DFT results

* Cs5NpS6 in C2/m: r2SCAN+rVV10 shifted to the HSE06 gap refractive index at long wavelengths 2.15, electronic permittivity 4.64, refractive index at 589 nm 2.58, birefringence at long wavelengths 0.019, birefringence at 589 nm 0.064, onset of direct absorption at 1 per μm 2.29 eV
* CaAg2GeSe4 in I222: r2SCAN+rVV10 shifted to the HSE06 gap refractive index at long wavelengths 2.74, electronic permittivity 7.51, refractive index at 589 nm 3.07, birefringence at long wavelengths 0.262, birefringence at 589 nm 0.420, onset of direct absorption at 1 per μm 1.89 eV
* C6H2Cl3OTl in C2/c: r2SCAN+rVV10 shifted to the HSE06 gap refractive index at long wavelengths 1.98, electronic permittivity 3.91, refractive index at 589 nm 2.06, birefringence at long wavelengths 0.334, birefringence at 589 nm 0.374, Abbe number 16
* β-NaVO3: r2SCAN shifted to the HSE06 gap refractive index at long wavelengths 1.90, electronic permittivity 3.62, refractive index at 589 nm 1.96, birefringence at long wavelengths 0.131, birefringence at 589 nm 0.131, Abbe number 24 [measured: refractive index = 1.78 (β, metamunirite, at 589 nm, least principal value)]
* ThPaSi2O8 in I-4m2: r2SCAN shifted to the HSE06 gap refractive index at long wavelengths 1.79, electronic permittivity 3.22, refractive index at 589 nm 1.81, birefringence at long wavelengths 0.046, birefringence at 589 nm 0.046, Abbe number 57
* AlNSeBr3 in P21/c: r2SCAN+rVV10 shifted to the HSE06 gap refractive index at long wavelengths 2.03, electronic permittivity 4.12, refractive index at 589 nm 2.21, birefringence at long wavelengths 0.336, birefringence at 589 nm 0.563, onset of direct absorption at 1 per μm 2.71 eV
* Cs2LiPS4 in P-1: r2SCAN+rVV10 shifted to the HSE06 gap refractive index at long wavelengths 1.97, electronic permittivity 3.88, refractive index at 589 nm 2.03, birefringence at long wavelengths 0.012, birefringence at 589 nm 0.014, Abbe number 24
* iseite (Mn2Mo3O8): r2SCAN+U shifted to the HSE06 gap refractive index at long wavelengths 2.61, electronic permittivity 6.79, refractive index at 589 nm 2.83, birefringence at long wavelengths 0.460, birefringence at 589 nm 0.593, onset of direct absorption at 1 per μm 2.69 eV [measured: electronic permittivity = 6.1 (single crystal, in the basal plane, oscillator fit of polarised infrared reflectivity)]
* Rb2NaIn3Br6 in C2/m: r2SCAN+rVV10 shifted to the HSE06 gap refractive index at long wavelengths 1.96, electronic permittivity 3.85, refractive index at 589 nm 2.05, birefringence at long wavelengths 0.010, birefringence at 589 nm 0.013, Abbe number 15
* Cs2CrCl4F2 in C2/m: r2SCAN+U+rVV10 shifted to the HSE06 gap refractive index at long wavelengths 1.83, electronic permittivity 3.35, refractive index at 589 nm 2.00, birefringence at long wavelengths 0.133, birefringence at 589 nm 0.269, onset of direct absorption at 1 per μm 2.02 eV
* Sr2La2O5 in Cmce: r2SCAN shifted to the HSE06 gap refractive index at long wavelengths 2.00, electronic permittivity 3.98, refractive index at 589 nm 2.03, birefringence at long wavelengths 0.033, birefringence at 589 nm 0.038, Abbe number 38
* anticotunnite Na2S: r2SCAN shifted to the HSE06 gap refractive index at long wavelengths 1.90, electronic permittivity 3.62, refractive index at 589 nm 1.99, birefringence at long wavelengths 0.009, birefringence at 589 nm 0.009, Abbe number 15
* LiMnP4O12 in P1: r2SCAN+U shifted to the HSE06 gap refractive index at long wavelengths 1.60, electronic permittivity 2.55, refractive index at 589 nm 1.62, birefringence at long wavelengths 0.090, birefringence at 589 nm 0.108, Abbe number 39
* Ba2PuNbO6 in C2/m: r2SCAN shifted to the HSE06 gap refractive index at long wavelengths 2.33, electronic permittivity 5.42, refractive index at 589 nm 2.69, birefringence at long wavelengths 0.158, birefringence at 589 nm 0.520, onset of direct absorption at 1 per μm 1.80 eV
* Cs2Rb4BiSb in P-6m2: r2SCAN+rVV10 shifted to the HSE06 gap refractive index at long wavelengths 2.72, electronic permittivity 7.41, refractive index at 589 nm 2.71, birefringence at long wavelengths 0.278, birefringence at 589 nm 0.669, onset of direct absorption at 1 per μm 0.57 eV
* ScSnTaO6 in P42nm: r2SCAN shifted to the HSE06 gap refractive index at long wavelengths 2.04, electronic permittivity 4.17, refractive index at 589 nm 2.08, birefringence at long wavelengths 0.108, birefringence at 589 nm 0.113, Abbe number 34